Q: What does vdW-DF2 give for silver substituting for magnesium (Ag_Mg) in Ca2MgPt4Al3 (space group P-4m2, #115) (1 in 4)?
A: The N(E) within ~0.4 eV of EF is 0.428 states/eV per atom.

Q: What does r2SCAN-L give for V5Se4 (space group I4/m)?
A: The N(E) within ~0.4 eV of EF is 0.769 states/eV per atom.

Q: What does SCAN+rVV10 give for bismuth substituting for vanadium (Bi_V) in zircon-type GdVO4 (1 in 6)?
A: The calculated widest DOS gap near the Fermi level EF is 2.285 eV and the calculated occupied-unoccupied gap is 2.285 eV.

Q: What does r²SCAN give for the (010) surface of MoPd5 (space group Cmmm) (11.6 Å film)?
A: The E_surf is 1.52 J m⁻².

Q: What does HSE give for a neutral Ir vacancy (4-fold site) in Ca2Ir3PdGe4 (space group P-4m2) (30-atom cell)?
A: The N(E) within ~0.4 eV of EF is 0.413 states/eV per atom.

Q: What does PBEsol+SOC give for magnesium substituting for sodium (Mg_Na) (site 2 of 2) in Na2CaSnBr6 (space group R3, #146) (1 in 6)?
A: The net μ_spin per cell is 0.984 μB, the maximum local spin moment is 0.348 μB and the largest single-atom μ_orb (magnitude) is 0.008 μB.

Q: What does BLYP give for a film with its surfaces parallel to the (11-20) planes of SrAgCu (about 11 Å thick)?
A: The WF is 2.35 eV.

Q: What does LDA (VWN) give for the (010) face of Y2SSe2 (space group Immm, #71) (8.4 Å film)?
A: The calculated bandgap is 1.28 eV.

Q: What does HSEsol give for VTa4NbC6 (space group P3m1)?
A: The N(E) within ~0.4 eV of EF is 0.268 states/eV per atom.

Task: estimate the r²SCAN result for Al2B4As3PSb2 (space group Cm, #8).
Answer: longitudinal wave velocity of the polycrystalline aggregate 6.574 km s⁻¹, isotropic aggregate VS 4.029 km s⁻¹ and θD from elastic constants 506.2 K

Task: estimate the r²SCAN result for Hf5Nb3In4 (space group Cm, #8).
Answer: cell volume per atom 20.6 Å³/atom

Task: estimate the r²SCAN result for AlPd11Sn4 (space group P4/mmm, #123) (middle pair).
Answer: lattice parameter along the a axis 8.161 Å, lattice constant c 7.727 Å and closest separation of the Al atom pair 3.863 Å

Task: estimate the r2SCAN+D3(BJ) result for VSn2Se6 (space group R-3, #148).
Answer: lattice parameter along the a axis 6.554 Å, lattice constant c 17.55 Å, density ρ 5.816 g/cm3, mean nearest-neighbour (NN) spacing 2.551 Å and mean interlayer distance 5.851 Å

Task: estimate the LAK result for Pd3AuP8 (space group R-3, #148).
Answer: E_f -0.15 eV atom⁻¹

Q: What does GGA-PBEsol give for Pt substituting for Au in RbAuCl4 (space group C2/c) (1 in 6) (remark: doubtful)?
A: The calculated widest DOS gap near the Fermi level EF is 1.376 eV.
As measured, undoped RbAuCl4 (layered ABX4 type, monoclinic, C2/c) has an optical gap of 2.37 eV (powder absorption spectroscopy).

Task: estimate the r²SCAN result for Gd2Nb2PO7 (space group P1) (far pair) (remark: doubtful: it includes the strain energy of another functional's geometry).
Answer: E(pair) − E(isolated defects) -1.803 eV